We ran r2SCAN+rVV10 on Ca35 N12 Ru1 Te18 (space group P1) and found that its bulk modulus B$_{0}$ is 50 GPa.
We ran r2SCAN meta-GGA on Ti6Nb17MoO36 (space group P1) and found that its bulk modulus B$_{0}$ is 165 GPa.
When Au1 Cs1 Na2 S2 (space group Pnnm) is calculated with r2SCAN+rVV10, the bulk modulus B$_{0}$ is 23 GPa.
When C5 Zr6 (space group C2/m) is calculated with DFT (PBEsol), the bulk modulus B$_{0}$ is 197 GPa.
We ran r2SCAN meta-GGA on NaSrBr3 (space group R-3) and found that its bulk modulus B$_{0}$ is 19 GPa.
When C2 Hf3 O1 (space group C2/m) is calculated with r2SCAN meta-GGA, the bulk modulus B$_{0}$ is 231 GPa.
We ran r2SCAN+rVV10 on Co5 Sc4 Ti1 (space group P4/mmm) and found that its bulk modulus B$_{0}$ is 115 GPa.
Experiment gives Al1 Mg1 O4 Sc1 (rhombohedral YbFe2O4-type layered, R-3m) a bulk modulus of 143 GPa (300 K, high-pressure synchrotron powder XRD). When Al1 Mg1 O4 Sc1 (space group P2$_{1}$/m) is calculated with r2SCAN meta-GGA, the bulk modulus B$_{0}$ is 163 GPa.
We ran r2SCAN+rVV10 on S1 Sc6 Se2 (space group P$\bar{3}$1m) and found that its bulk modulus B$_{0}$ is 75 GPa.
We ran r2SCAN+rVV10 on Se4 Sn1 Zr1 (space group Imm2) and found that its bulk modulus B$_{0}$ is 29 GPa.
When BiTiNbO6 (space group P1) is calculated with r2SCAN+rVV10, the bulk modulus B$_{0}$ is 122 GPa.
When Co1 O8 P2 Sr1 Zn1 (space group P$\bar{1}$) is calculated with r2SCAN+U, the bulk modulus B$_{0}$ is 89 GPa.
We ran r2SCAN+rVV10 on Al1 N4 Ti3 (space group Pm$\bar{3}$m) and found that its bulk modulus B$_{0}$ is 291 GPa.
We ran r2SCAN meta-GGA on In1 Ru2 V1 (space group Fm$\bar{3}$m) and found that its bulk modulus B$_{0}$ is 231 GPa.
When BiTaO4 (space group Pnna) is calculated with r2SCAN meta-GGA, the bulk modulus B$_{0}$ is 105 GPa.
When SrCd11Zn4Se16 (space group I-42m) is calculated with r2SCAN+rVV10, the bulk modulus B$_{0}$ is 55 GPa.
When Cr2 Li3 O6 V1 (space group C2/m) is calculated with r2SCAN meta-GGA, the bulk modulus B$_{0}$ is 136 GPa.
We ran r2SCAN+U on Ba1 O10 V4 (space group P$\bar{1}$) and found that its bulk modulus B$_{0}$ is 98 GPa.
When BaW2O6 (space group C2/m) is calculated with r2SCAN+U, the bulk modulus B$_{0}$ is 91 GPa.
When In2 Pb1 S4 (space group Pnma) is calculated with r2SCAN meta-GGA, the bulk modulus B$_{0}$ is 63 GPa.
When Cr5 Si1 (space group P$\bar{3}$m1) is calculated with DFT (PBEsol), the bulk modulus B$_{0}$ is 271 GPa.
When Cu1 Hf3 O1 (space group Cmcm) is calculated with r2SCAN meta-GGA, the bulk modulus B$_{0}$ is 170 GPa.
When Pd3Sn4 (space group C2/m) is calculated with r2SCAN meta-GGA, the bulk modulus B$_{0}$ is 104 GPa.
We ran r2SCAN meta-GGA on GdNi2Sn (space group P63/mmc) and found that its bulk modulus B$_{0}$ is 100 GPa.
When I2 La2 S1 (space group R$\bar{3}$m) is calculated with r2SCAN+rVV10, the bulk modulus B$_{0}$ is 28 GPa.
We ran r2SCAN meta-GGA on Bi1 N1 O4 (space group Aem2) and found that its bulk modulus B$_{0}$ is 26 GPa.
When Cl3 Rb1 Sc1 (space group P6$_{3}$/mmc) is calculated with r2SCAN+rVV10, the bulk modulus B$_{0}$ is 24 GPa.
When Ti3SbN (space group Pm-3m) is calculated with r2SCAN meta-GGA, the bulk modulus B$_{0}$ is 155 GPa.
We ran r2SCAN+U on Ca8 Na1 O50 Si10 Sm1 Ti10 (space group P1) and found that its bulk modulus B$_{0}$ is 133 GPa.
In the lab, ScSb (Fm-3m) shows a bulk modulus of 58 GPa (powder, synchrotron X-ray diffraction under pressure). We ran r2SCAN meta-GGA on NaCl-type ScSb and found that its bulk modulus B$_{0}$ is 71 GPa.
When As1 Rh2 (space group Pnma) is calculated with r2SCAN meta-GGA, the bulk modulus B$_{0}$ is 205 GPa.
We ran r2SCAN+rVV10 on Ga1 Ni2 Ta1 (space group Fm$\bar{3}$m) and found that its bulk modulus B$_{0}$ is 221 GPa.